Compound	Symmetry	Functional	Remark	top zone-centre optical mode [cm⁻¹]	expt.
AlVO4	C2/m	r2SCAN+rVV10	without LO-TO splitting	985	-
β-hafnium nitride chloride	-	r2SCAN+rVV10	without LO-TO splitting	635	highest zone-centre phonon = 633 cm⁻¹ (Raman spectroscopy)